Simulation summary

Ga₄NP₃ (space group P4̄m2), strained +4.5% in shear between [100] and [001] by PBE => mean electron mass 0.08 m_e
VTiC₂ (space group P4/mmm) by PBE => density 5.318 g/cm³, mean distance to the nearest neighbour 2.116 Å, lattice constant a 3.010 Å, lattice constant c 4.232 Å, mean distance from the Ti site to its 6 nearest neighbours 2.124 Å
GaAlO₃ (space group Cm) by r²SCAN => calculated band gap 3.60 eV; vs expt.: GaAlO3 (alloy, R-3c): band gap = 6.45 eV (film, XPS energy-loss onset)
RuO₄ (space group C2/c), 6 GPa by HSE06@PBE => calculated smallest direct gap 3.498 eV